Computed values

Calculations on a neutral In vacancy in AuCu3-type YIn3 (space group Pm-3m) (32-atom cell) with AM05 yield a density of states N(E) averaged over approximately EF ± 0.4 eV of 0.418 states/eV per atom.

Experiment gives Y2O3 (Ia-3) a volume of 14.87 Å³/atom (diffraction). Calculations on Y2O3 (space group R-3c) with DFT-LDA yield a mean atomic volume of 13.8 Å³ per atom.

Calculations on a bismuth-on-tin substitution in rhombohedral CdSnF6 (space group R-3) (1-in-4 doping, with +3% equibiaxial strain parallel to (0001)) with GGA-PBE yield a total spin magnetic moment of the cell of 1 μ_B and a largest local magnetic moment (spin contribution) of 0.126 μ_B.

Calculations on tetragonal CdZnTe2 (space group I-42d) with HSE06@PBE yield a calculated VBM–CBM gap of 1.75 eV.

With PET-OMAD-S (machine-learned potential), we obtain for an aluminum-on-silicon substitution (next to 4 Si) in trigonal SiSn (space group P3m1) (1 out of 12) a ΔE_sub of -0.17 eV.

With DFT-LDA, we obtain for a rhombohedral In4AlP5(11-20) slab (space group R3m) (thickness t = 8.2 Å) (remark: doubtful: it includes the strain energy of another functional's geometry) a surface formation energy of 0.80 J m-2.

Calculations on an orthorhombic MgZnO2(010) slab (space group Pmc2_1) (thickness t = 5.7 Å) with MACE-MPA-0 (machine-learned potential) yield a surface formation energy of 0.89 J m-2.

Calculations on monoclinic LaScTaNbO8 (space group C2) with DFT-LDA yield a bulk modulus B0 of 167 GPa.

With GGA-PBE, we obtain for an orthorhombic ScVGe4(110) slab (space group F222) (thickness t = 8.8 Å) a mean nearest-neighbor separation of 2.575 Å, a geometric slab thickness excluding atomic radii of 8.032 Å and a minimum nearest-neighbour distance of 2.510 Å.

Calculations on Ge4SnSiN8 (space group P1) with GGA-PBE yield a calculated width of the largest electronic gap close to EF of 1.354 eV and a calculated ε(lowest unoccupied) − ε(highest occupied) of 1.354 eV.

With GGA-PBEsol, we obtain for a zinc-on-gallium substitution (site 1 of 3) in monoclinic GaAlN2 (space group Cm) (1 out of 9) a ΔE_sub of 2.62 eV.

Experiment gives InAs0.50Sb0.50 (alloy, zinc blende, F-43m) a band gap of 0.11 eV (film, 5 K, magneto-infrared transmission). With rev-vdW-DF2, we obtain for an orthorhombic In2AsSb(100) slab (space group Pmn2_1) (thickness t = 9.1 Å) a calculated min. direct gap of 0.649 eV.